Computed values

When CoNi4Si10 (C2/m) is calculated with PBE, the D(E) averaged from about 0.4 eV below to about 0.4 eV above EF is 0.238 states/eV per atom. We ran PBE+D3(BJ) on K3NaTe2O6 (P-3, #147) (biaxially strained by -1.2% in the (0001) plane) and found that its calculated smallest direct gap is 3.782 eV. We ran PET-MAD-S 1.6 (machine-learned potential) on AuSbTe2 (R3m, #160) and found that its cell volume per atom is 27.6 Å^3/atom. We ran GFN1-xTB (tight binding) on 2H-WSe2 (P63/mmc) (-4.5% uniaxial strain along [0001]) and found that its cell volume per atom is 18.1 Å^3/atom. In the lab, unstrained WSe2 (P63/mmc) shows a volume of 20.15 Å³/atom (diffraction).